First-principles data

Nb₃S₄ in No. 176, Gd replacing Nb (Gd(Nb)), 1 in every 12 substituted / PBEsol / density of states within about 0.4 eV of the Fermi level 0.388 states/eV per atom / spin polarisation near the Fermi level -0.57 % / net spin moment of the cell 6.903 μB / largest spin moment on one atom 6.809 μB
Ti₂ZrMoSe₈ in No. 12, atomically thin sheet, layer count 1 / r2SCAN+rVV10 / cleavage energy 0.3 J/m²
InGaAs2 in Amm2, (110) surface, 8.7 Å film / HSE06 / work function 4.3 eV
Mg₆GaO₈ in No. 225, neutral Mg self-interstitial (Mgᵢ), 30-atom cell, μi = μi(pure element) / LDA (remark: doubtful: it includes the strain energy of another functional's geometry) / defect formation energy -8.5 eV
Sc₂TlInSe₄ in No. 10 / PBEsol / volume 25 Å³ per atom
Ba2CN2I2 in C2/m, (010) surface, 4.7 Å film / vdW-DF2 (remark: doubtful: it includes the strain energy of another functional's geometry) / surface energy 0.3 J/m²
BaPdCuSi in R3m / r²SCAN / computed band gap 0.0 eV
Sm2Ti2O5S2 in I4/mmm / PBEsol / lattice constant a 3.793 Å / lattice constant c 22.82 Å / density 5.467 g/cm³ / mean distance to the nearest neighbour 2.158 Å / shortest distance between two atoms 1.795 Å [observed: a = 3.819, c = 22.964 Å (diffraction)]
Na₃Ca₂BiO₆ in No. 70, neutral vacant Ca site (Va(Ca)), periodic cell with 24 atoms / DD-r2SCANH / computed widest gap near the Fermi level 2.630 eV / computed gap between filled and empty levels 1.827 eV / net spin moment of the cell 2 μB / largest spin moment on one atom 0.677 μB
Mg₄Zn₄S₅Se₃ in No. 156, As replacing Se (As(Se)) (site 3 of 3), 1 in every 9 substituted / r2SCAN+rVV10 / net spin moment of the cell 1 μB / largest spin moment on one atom 0.398 μB
MgPb2S3 in P-3m1 / PBEsol / energy of formation -0.8 eV per atom
ZnGeO₃(001) surface in No. 62, 5.0 Å thick film / LDA / electron affinity 5.0 eV
HgGeSe(010) surface in No. 11, 4.0 Å thick film / LDA / computed smallest direct gap 1.147 eV
In₃Ga₄AlN₈ in No. 6 / r²SCAN / lattice constant a 5.387 Å / lattice constant b 3.300 Å / lattice constant c 11.52 Å
Hf₄AuC₂P(112̄0) surface in No. 187, 6.6 Å thick film / r²SCAN / density of states within about 0.2 eV of the Fermi level 0.469 states/eV per atom
La₂W₃O₁₂ in No. 15, Cd replacing La (Cd(La)), 1 in every 4 substituted / revTPSS (remark: doubtful: it includes the strain energy of another functional's geometry) / substitution energy 9.2 eV